First-principles data

Compound  Symmetry  System  Theory  Remark  Result  observed
BaGe2  R-3m  -  optPBE-vdW  -  atomic volume 30.4 A^3/atom  BaGe2 (I41/amd): volume = 27.76 Å³/atom (diffraction)
AgAuTe2  P3m1  -  r2SCAN  -  atomic volume 30.2 A^3/atom  -
CoPd8  I4/mmm  -  r2SCAN  -  C13 153.2 GPa; C33 229.3 GPa; C44 86.16 GPa; largest on-site spin moment 2.410 μB; VRH Poisson's ratio 0.346; longitudinal wave speed cL in a polycrystal 4.779 km s⁻¹  -
LaSc2Zn  P4/mmm  -  PBEsol  -  bulk modulus B0 49 GPa  -
Sr2SnS3  C2/c  -  optB86b-vdW  doubtful: it includes the strain energy of another functional's geometry  ΔEf -1.76 eV/atom  -
zinc-blende CdTe  F-43m  +1% uniaxial strain along [001]  PBEsol  -  lowest zone-center optical phonon frequency (negative if imaginary) 140.8 cm⁻¹; average κL at 300 K 6.798 W/(m·K); κL perpendicular to c at 300 K 6.733 W/(m·K); c-axis component of the lattice thermal conductivity tensor at 300 K 6.926 W/(m·K); average κL at 300 K (isotopically pure) 6.968 W/(m·K)  unstrained CdTe (F-43m): thermal conductivity = 7.5 W/(m K) (300 K), thermal conductivity = 0.06 W/(cm K), or 6 W/(m K) (300 K)
RbAg2AuS2  C2/m  -  PET-OMat-S (machine-learned potential)  without LO-TO splitting  highest-frequency Γ mode without LO–TO splitting 335 cm⁻¹  -
LaIn2Al  P4/mmm  -  r2SCAN  -  atomic volume 25.5 A^3/atom  -